Calculated properties

[r²SCAN] (010)-oriented MoW surface in #65, 9.0-Å-thick slab: work function Φ = 4.75 eV
[SevenNet-l3i5 (machine-learned potential)] (11-20)-oriented Al6YLa surface in #187, 9.6-Å-thick slab: γ_surf = 0.84 J/m2
[GGA-PBEsol] (010)-oriented Al3CoTaTi surface in #38, 7.5-Å-thick slab: average distance from each atom to its closest neighbor = 2.523 angstrom, distance between the top and bottom atomic planes of the slab = 5.742 angstrom, minimum interatomic distance = 2.355 angstrom
[AM05] WGeSi in #8: density of states N(E) averaged over approximately EF ± 0.4 eV = 0.185 states/eV per atom
[GGA-PBEsol] beta-silicon nitride, Ge dopant on a Si site (Ge_Si), site fraction 1/12: substitution energy E_sub = 2.53 eV
[GGA-PBEsol] InGa2P3 in I-4m2, neutral In vacancy, 30-atom cell: total spin moment per cell = 1.062 Bohr magnetons, largest local magnetic moment (spin contribution) = 0.090 Bohr magnetons
[DFT-LDA] Sn2Cu5Ag in #38: density of states N(E) averaged over approximately EF ± 0.4 eV = 0.255 states/eV per atom
[HSE06@PBE] (010)-oriented Al2InSb3 surface in #44, 20.2-Å-thick slab: calculated energy gap = 1.16 eV
[r2SCAN+D3(BJ)] Bi2Sb2S3Te3 in #8: calculated smallest valence-to-conduction band gap at the same k-point = 0.622 eV
[HSE06@PBE] (001)-oriented monoclinic silver carbonate surface, 15.0-Å-thick slab: calculated energy gap = 2.13 eV; vs expt.: Ag2CO3 (P21/m): optical gap = 2.36 eV (from a Tauc plot for an indirect gap, at an unstated temperature, by diffuse reflectance, on a powder)
[GGA-PBE] Pb3Cd2MgO6 in #44: hole effective mass mh* harmonically averaged over directions = 1.019 m0
[DFT-LDA] Ta in Im-3m, (110) surface, 13.9 Å film: density of states N(E) averaged over approximately EF ± 0.2 eV = 1.274 states/eV per atom
[GGA-PBE] TiZrN2 in #12: length of lattice vector a = 10.40 angstrom, unit-cell parameter b = 3.138 angstrom, c = 5.451 angstrom, ∠(a, c) of the conventional cell = 99.98 degrees
[GGA-PBEsol] TaTi3Si4 in Pmmm, Zr substituting for Ti (site 2 of 3), 1 in 12: substitution energy E_sub = 0.15 eV
[B3LYP] VHfO4 in #31, W dopant on a vanadium site (W_V), site fraction 1/4 (remark: doubtful: the k-mesh, or the interpolation on it, may be too coarse): calculated max. energy gap near EF = 0.885 eV, calculated E_LUMO − E_HOMO = 0.000 eV
[GGA-PBEsol] (0001)-oriented hcp cadmium surface in #194, 7.9-Å-thick slab: γ_surf = 0.39 J/m2; vs expt.: Cd (phase not stated): mean surface energy = 0.67 J/m² (573 K)